Computed values

PdPtLa₂P₂ [P6̄m2, no. 187] by GGA-PBEsol → E_form -1.4 eV per atom
ordered Mg₀.₅Hg₀.₅Se [Cm, no. 8] by r2SCAN meta-GGA → E_form -0.8 eV per atom
Zr4NiCu [Cmmm] by AM05 (remark: doubtful: it includes the strain energy of another functional's geometry) → E_form -0.2 eV per atom
ordered Sc₁.₅Ga₀.₅YN₃ [P6̄m2, no. 187] by RPA@r2SCAN → E_form -1.5 eV per atom
BiTeI [C2/m, no. 12] by r2SCAN+D3(BJ) → E_form -0.5 eV per atom [experimental value: BiTeI (P3m1): formation enthalpy -82.58 kJ/mol (298 K, EMF data of Aliev and Babanly 2008)]
InGaSe2 [P21/m] by r2SCAN+SOC → E_form -0.5 eV per atom
InLiNa₂Br₆ [R3, no. 146] by GGA-PBEsol → E_form -1.4 eV per atom
GaNi₂Si [P4/mmm, no. 123] by HSE06 hybrid DFT (remark: doubtful: it includes the strain energy of another functional's geometry) → E_form -0.4 eV per atom
AuZn₅Pt₂ [I4/mmm, no. 139] by WC (remark: doubtful: it includes the strain energy of another functional's geometry) → E_form -0.4 eV per atom
Zn₃PbSe₂Te₂ [Amm2, no. 38] by BLYP (remark: doubtful: it includes the strain energy of another functional's geometry) → E_form -0.5 eV per atom
Sc2TiAl [Fm-3m] by DFT-LDA → E_form -0.1 eV per atom
La2Ni2Al [Immm] by AM05 (remark: doubtful: it includes the strain energy of another functional's geometry) → E_form -0.4 eV per atom
Pt₃Nb₂ [Immm, no. 71] by AM05 → E_form -0.7 eV per atom
Al₆AgCuNi₄ [C2/m, no. 12] by PET-OMat-S (machine-learned potential) → E_form -0.5 eV per atom
InNiRhLi [F4̄3m, no. 216] by HSE06 hybrid DFT → E_form -0.3 eV per atom
TaRb₂CsTe₄ [I4̄2m, no. 121] by r2SCAN meta-GGA → E_form -1.0 eV per atom
Zr₂Hf₂O [P4/mmm, no. 123] by GGA-PBEsol → E_form -1.1 eV per atom
PtRu₂Hf₃ [P4/mmm, no. 123] by HSE06 hybrid DFT → E_form -1.0 eV per atom
ordered Sc₀.₄In₀.₂Ga₀.₄N [I4mm, no. 107] by MS1 → E_form -0.7 eV per atom
Zn₂Co₂Si [P3̄m1, no. 164] by r2SCAN-L → E_form -0.1 eV per atom
Fe₂CaAs₂ [P3̄m1, no. 164] by PET-OMat-S (machine-learned potential) (remark: not the ground state) → E_form -0.4 eV per atom
ordered ZnSe₀.₆₂₅Te₀.₃₇₅ [P3m1, no. 156] by r2SCAN+D3(BJ) (remark: doubtful: it includes the strain energy of another functional's geometry) → E_form -0.7 eV per atom
SnSrK₂S₄ [I4̄2m, no. 121] by PBEsol+D3 → E_form -1.4 eV per atom
HgPb₄STe₄ [R3m, no. 160] by PET-OMAD-S (machine-learned potential) → E_form -0.2 eV per atom